Calculations on Ta₃Si₅Ge₈ (space group #25) with r2SCAN meta-GGA yield a calculated band gap of 0.00 eV.

Calculations on Zr₅C₂N₃ (space group #166) ((0001)-plane biaxial strain: +2.4%) with GGA-PBE yield a calculated band gap of 0.00 eV.

With r2SCAN meta-GGA, we obtain for tungsten molybdenum sulfide (WMoS₄) (space group #6) ((001)-plane biaxial strain: +2.25%) a calculated band gap of 0.66 eV. In the lab, unstrained WMoS4 (alloy, P63/mmc) shows a band gap of 1.4 eV (photoluminescence at ambient conditions).

With HSE06@PBE, we obtain for intermetallic RuIn₃ (space group #136) (-1.5% strain applied along the [110] axis) a calculated band gap of 0.59 eV.

Calculations on cesium tantalum oxide (Cs₃TaO₈) (space group #121) with GLLB-SC yield a calculated band gap of 5.97 eV.

Calculations on CdSn3O4 (space group Pm-3m) with TPSS yield a calculated band gap of 0.00 eV.

Calculations on sodium magnesium arsenide (NaMgAs) (space group #129) (-0.75% strain applied along the [001] axis) with HSE06@PBE yield a calculated band gap of 1.67 eV.

Calculations on SnGe₂C₃ (space group #44) with revPBE yield a calculated band gap of 1.37 eV.